Q: What does PET-OMat-S (machine-learned potential) give for rhombohedral KSbV2O8 in R-3, #148?
A: The bulk modulus is 19 GPa.

Q: What does PBE+D3(BJ) give for Al3B5Sb8 in Pm?
A: The ρ is 5.428 g/cm^3, the mean nearest-neighbour distance is 2.237 Å, the lattice parameter along the a axis is 6.818 Å, the unit-cell edge length b is 3.660 Å, the unit cell dimension c is 13.80 Å and the conventional unit-cell parameter β is 99.92 deg.

Experiment gives unstrained BaZrO3 (cubic perovskite, Pm-3m) a smallest direct gap of 4.86 eV (UV-visible transmittance).
Q: What does HSE06@PBE give for cubic barium zirconate (with the lattice vectors of SrZrO3)?
A: The calculated Eg^dir is 5.343 eV.

Task: estimate the PET-OMat-S+D3(BJ) (machine-learned potential) result for orthorhombic BaSrTiSnO6 in Pmmm, #47 (P = 7.5 GPa) (remark: without LO-TO splitting).
Answer: top zone-centre optical mode 803 1/cm

As measured, SbO2 (C2/c) has a volume of 12.66 Å³/atom (diffraction).
Q: What does optB88-vdW give for clinocervantite (antimony tetroxide)?
A: The cell volume per atom is 13.3 A^3/atom.

Q: What does DFT-PBEsol give for BAlAs2 in P-3m1?
A: The cell volume per atom is 15.0 A^3/atom.

Q: What does PBE+D3(BJ) give for hcp magnesium in P63/mmc, #194 (+3% isotropic strain within the (10-10) plane) (remark: doubtful)?
A: The strain-induced change in total energy is 8.250 meV/atom.

Task: estimate the PET-MAD-S 1.6 (machine-learned potential) result for trigonal ZrSiCSn in P3m1, #156.
Answer: lowest zone-center optical phonon frequency (negative if imaginary) -55.35 1/cm

Task: estimate the PET-OMat-S (machine-learned potential) result for trigonal InGaP2 in P3m1, #156 (uniaxially strained by +2% along [11-20]).
Answer: cell volume per atom 23.9 A^3/atom

Task: estimate the DFT-r2SCAN result for trigonal RbLiSO in P3m1, #156.
Answer: cell volume per atom 22.8 A^3/atom

Task: estimate the DFT (LDA) result for tetragonal TiCoAl2 in I4/mmm, #139.
Answer: electronic DOS in a window of about ±0.2 eV centered on the Fermi energy 0.946 states/eV per atom, mean Fermi velocity ⟨vF⟩ 1.756 10⁵ m/s, spin polarization near the Fermi level 57.73 % and largest atomic spin magnetic moment 0.724 μ_B

Task: estimate the DFT-PBEsol result for tetragonal PbSi9 in I-4m2, #119.
Answer: cell volume per atom 21.6 A^3/atom

When WS2 (C7, P63/mmc) is measured, the formation enthalpy is -259.4 kJ/mol (298.15 K).
Task: estimate the DFT-PBE result for cubic tungsten disulfide in Fd-3m, #227.
Answer: formation energy from the elements -0.44 eV per atom

Q: What does DFT-PBE give for tetragonal HfNbZrTiO8 in I-4, #82 (+3.6% isotropic strain within the (001) plane) (remark: doubtful)?
A: The electronic DOS in a window of about ±0.4 eV centered on the Fermi energy is 0.338 states/eV per atom, the spin polarization near the Fermi level is 31.20 % and the strain-induced change in total energy is 36.38 meV/atom.

Q: What does HSE06@PBE give for rhombohedral InGaSeTe in R3m, #160 (biaxially strained by +2.4% in the (0001) plane, cell otherwise fixed) (remark: doubtful: the gap is so narrow that the bands may be crossed or inverted)?
A: The calculated Eg^dir is 0.154 eV.

Task: estimate the DFT-PBEsol result for rhombohedral KBe2BO3F2 in R32, #155 (initial structure: C2).
Answer: ΔE (vs. R-3c phase) 0.00 meV/atom